Calculated properties

Crystal	Symmetry	Case	experiment	Functional	Remark	Result
hausmannite (trimanganese tetroxide)	-	-	saturation moment per atom 0.2643 μB (spinel, single crystal, magnetometry)	r²SCAN+U	-	net moment 0.0 μB/atom
(101) tetragonal FeGa surface	P4/mmm, No. 123	-	-	r2SCAN	-	surface energy 1.2 J/m2
tetragonal GdHfLiO4	I-4m2, No. 119	-	-	r2SCAN	-	largest atomic moment 6.80 μB; magnetisation 0.00 T; lead of parallel spins over the best other order -2 meV per magnetic atom
tetragonal LaP2V	P4/nmm, No. 129	-	-	r²SCAN+rVV10	-	density 4.90 g/cm³; energy above competing phases 235 meV/atom; cohesive energy 5.20 eV/atom; states at Fermi level 0.37 per eV per atom
tetragonal CFe4Mn4	I4/mmm, No. 139	-	-	r2SCAN	-	net moment 0.5 μB/atom
cubic HHfNi3	Pm-3m, No. 221	-	-	r2SCAN	the magnetic order is undecided	largest atomic moment 0.16 μB; magnetisation 0.14 T; size of the spin polarisation at Fermi level 3 %; lead of parallel spins over the best other order 1 meV per magnetic atom
(310) tetragonal Cr4Pd surface	I4/m, No. 87	-	-	r²SCAN+rVV10	-	surface energy 2.4 J/m2
tetragonal Fe8GaGe	P4/m, No. 83	-	-	r2SCAN	-	density 8.03 g/cm³; energy above competing phases 69 meV/atom; cohesive energy 4.42 eV/atom; states at Fermi level 0.65 per eV per atom
(110) monoclinic Ge2Ru surface	C2/m, No. 12	-	-	r2SCAN	-	surface energy 1.3 J/m2
hexagonal C5HfMo4	P63/mmc, No. 194	-	-	r2SCAN	-	energy of formation -0.3 eV/atom
tetragonal At3O4P	P4/n, No. 85	-	-	r²SCAN+rVV10	-	density 6.34 g/cm³; energy above competing phases -65 meV/atom; states at Fermi level 0.11 per eV per atom
orthorhombic GaTi2V	Cmcm, No. 63	-	-	PBEsol	-	density 6.05 g/cm³; energy above competing phases 37 meV/atom; states at Fermi level 0.90 per eV per atom
monoclinic Ca2O7Os2	C2, No. 5	-	-	r2SCAN	-	net moment 0.0 μB/atom
rhombohedral HfP2Se6	R3, No. 146	-	-	r²SCAN+rVV10	-	volume 27 Å³/atom
(107) tetragonal Al2GaIr4 surface	I4/mmm, No. 139	-	-	r2SCAN	-	surface energy 1.9 J/m2
monoclinic Bi3Cu3Si2	P21/c, No. 14	-	-	r²SCAN+rVV10	-	net moment 0.0 μB/atom
cubic Fe3NPt	Pm-3m, No. 221	-	-	r2SCAN	-	energy given off on taking up solid S 0.98 eV per S atom; mass that the first step takes up as S 8.5 %
monoclinic MoO6P2	P21/m, No. 11	-	-	r2SCAN	-	largest atomic moment 0.83 μB; magnetisation 0.00 T; lead of parallel spins over the best other order -159 meV per magnetic atom
tetragonal Co2NaSe2	I4/mmm, No. 139	double counting: fixed, bands: pbesol, kelvin: 600	-	PBEsol+DMFT at 600 K with a fixed double counting	-	magnetic ions' share of the states at the poorer edge of the gap by DMFT, taken as 0 if there is no gap or a wide band sets it 0.00 %
rhombohedral H6RhY	R-3m, No. 166	-	-	r2SCAN	-	net moment 0.0 μB/atom
tetragonal As4Fe4Nb4Ta	I4/m, No. 87	-	-	r2SCAN	-	shear modulus 60 GPa; Young's modulus 162 GPa
monoclinic CoGe2S4	C2, No. 5	-	-	HSE06	-	computed band gap 1.7 eV
orthorhombic tetrafluorosilane	Pbcn, No. 60	-	-	diffusion Monte Carlo on cohesion (with LDA's fixed nodes)	-	cohesive energy by diffusion Monte Carlo 5.07 eV per atom
orthorhombic Cd5CuPd6	Immm, No. 71	-	-	r2SCAN	-	net moment 0.0 μB/atom
hexagonal Co3TcTh	P-6m2, No. 187	-	-	r2SCAN	-	volume 17 Å³/atom
monoclinic BiCdGeHgNaSr	P21/m, No. 11	-	-	r2SCAN	-	bulk modulus 39 GPa
tetragonal stannic oxide	I4/m, No. 87	-	SnO2 (P42/mnm): volume 11.92 Å³/atom (diffraction)	r²SCAN+U+rVV10	-	volume 15 Å³/atom
orthorhombic CSn2	Pmma, No. 51	-	-	r2SCAN	-	density 4.78 g/cm³; energy above competing phases 146 meV/atom; cohesive energy 4.57 eV/atom; states at Fermi level 0.16 per eV per atom
orthorhombic CoN2Ta4	Cmcm, No. 63	-	-	r2SCAN	-	density 14.97 g/cm³; energy above competing phases 96 meV/atom; cohesive energy 7.40 eV/atom; states at Fermi level 0.41 per eV per atom
rhombohedral AlCo8Si4	R-3m, No. 166	-	-	r2SCAN	-	net moment 0.7 μB/atom
tetragonal FeLiO4	P42/n, No. 86	-	-	HSE06	-	net moment 0.0 μB/atom
orthorhombic CuNi4Se5	Pnma, No. 62	-	-	r²SCAN+rVV10	-	energy of formation -0.3 eV/atom